Calculated properties

TiCo6Pb3Si3 (P3m1) / PET-OMat-S (machine-learned potential) / volume 14.7 Å³/atom
Ni₂O₅Y₂ (Pbam, orthorhombic) / r²SCAN / largest spin moment on one atom 1.580 μB
SbTaBi2F2 (P-6m2) / optB88-vdW / formation energy -0.74 eV/atom
Bi2Se2Te, sheet, +0.8% biaxial strain in its plane / r²SCAN / ionization potential 6.15 eV
3R-molybdenum diselenide (R3m, rhombohedral) / rev-vdW-DF2 (remark: without LO-TO splitting) / highest zone-center phonon 338 cm-1 [measured: MoSe2 (monolayer, P63/mmc): highest zone-centre phonon 355.1 cm⁻¹ (monolayer, 4 K, near-resonant Raman)]
2H-Si₀.₅Ge₀.₅ / SevenNet-l3i5 (machine-learned potential) / volume 21.9 Å³/atom
CuIMgP (Pmm2, orthorhombic) / r²SCAN / density of states within about 0.2 eV of the Fermi level 0.466 states/eV per atom / mean Fermi velocity 3.305 10⁵ m/s
Ag₂CuMn₃ (P3m1, trigonal) / PET-OMat-S (machine-learned potential) / lowest optical phonon at the zone centre (negative if imaginary) 22.95 cm⁻¹
β-tin (I4₁/amd, tetragonal), ε_[110] = -2.4%, uniaxial / PBE / mean transverse strain 0.720 %
HfTiN2 (P4/mmm) / PBEsol / formation energy -1.94 eV/atom
Cl₆Cs₂GeHg (Amm2, orthorhombic) / PBEsol / lowest optical phonon at the zone centre (negative if imaginary) 33.70 cm⁻¹
GeInSbTe₄, sheet / PBEsol (remark: doubtful: it includes the strain energy of another functional's geometry) / formation energy -0.13 eV/atom
A15 SnV₃ (Pm-3n, cubic) / LDA / density of states within about 0.2 eV of the Fermi level 1.528 states/eV per atom
Mn3Co2NiPb6 (Cmmm) / MACE-MPA-0 (machine-learned potential) / lowest optical phonon at the zone centre (negative if imaginary) 36.76 cm⁻¹
ordered MgS₀.₂₅Se₀.₂₅Te₀.₅ (Pm, monoclinic), at 1.5 GPa / PW91 / calculated smallest direct gap 1.976 eV
AgCl₆CsKSb (P4/nmm, tetragonal) / PET-MAD-S 1.6 (machine-learned potential) (remark: without LO-TO splitting) / highest zone-center phonon 281 cm-1